Simulation summary

AgCu4Sn (F-43m, no. 216) by DFT-LDA -> E_form 0.01 eV per atom
KIrTe2 (P-3m1, no. 164) by DFT (PBEsol) -> E_form -0.52 eV per atom
NbB4 (Immm) by DFT (PBEsol) -> E_form -0.12 eV per atom
InGaAl4Sb2As4 (C2/m) by PET-OMat-S (machine-learned potential) -> E_form -0.05 eV per atom
Ag2CdGeO3Se (Cm, no. 8) by MACE-MPA-0 (machine-learned potential) -> E_form -0.82 eV per atom
SnSTe (P21/m, no. 11) by PET-OMAD-S (machine-learned potential) (remark: doubtful: it includes the strain energy of another functional's geometry) -> E_form -0.25 eV per atom
C3I3N3 (R-3c, no. 167) by SevenNet-0+D3(BJ) (machine-learned potential) -> E_form 0.12 eV per atom; vs lab value: CNI (R3m): formation enthalpy = 39.71 kcal/mol, or 0.574 eV/atom (298 K)
Sr2AgAuO4 (C2/m, no. 12) by RPA@r2SCAN -> E_form -1.68 eV per atom
KCoBr3 (P63/mmc), spins ferromagnetic by HSE06 hybrid DFT (remark: doubtful: it includes the strain energy of another functional's geometry) -> E_form -1.39 eV per atom
Cd2Cu4S5Se (P3m1, no. 156) by PET-OMat-S (machine-learned potential) -> E_form -0.26 eV per atom
Ni3In4Sn (P4mm, no. 99) by PET-OMat-S (machine-learned potential) -> E_form -0.05 eV per atom
HfWZr2C4 (R-3m, no. 166) by DFT (PBEsol) -> E_form -0.73 eV per atom
Zr2MnNi2 (Immm, no. 71) by r2SCAN meta-GGA -> E_form -0.34 eV per atom
NbMoSiC3 (P3m1, no. 156), P3m1 ordered phase, 21% dissimilar pairs by HSE06 hybrid DFT (remark: doubtful: it includes the strain energy of another functional's geometry) -> E_form 0.24 eV per atom
MnGe4Te5 (I4, no. 79) by DFT-LDA (remark: not the ground state; doubtful: it includes the strain energy of another functional's geometry) -> E_form 0.00 eV per atom
InGa2Al3P6 (P3m1, no. 156) by WC -> E_form -0.45 eV per atom
W2CoAl3 (R-3m, no. 166) by SevenNet-l3i5 (machine-learned potential) -> E_form -0.22 eV per atom
Sr2Cu2HgO2Se2 (I4/mmm, no. 139) by GAM -> E_form -0.80 eV per atom
Cu3In (Fm-3m, no. 225) by HSE06 hybrid DFT -> E_form -0.04 eV per atom
B2 PdCu by PET-OMat-S (machine-learned potential) -> E_form -0.13 eV per atom; vs lab value: formation enthalpy = -25.3 kJ/mol
Co2V2Se3S3 (Pm, no. 6) by r2SCAN meta-GGA -> E_form -0.69 eV per atom
Cs2N3Br (P4/mbm, no. 127) by HSE06 hybrid DFT (remark: doubtful: it includes the strain energy of another functional's geometry) -> E_form -0.72 eV per atom
CaPt2ZnSi (P4/nmm, no. 129) by PET-OMat-S (machine-learned potential) -> E_form -0.88 eV per atom
ZrGeO4 (P21/c, no. 14) by MACE-MPA-0 (machine-learned potential) -> E_form -2.56 eV per atom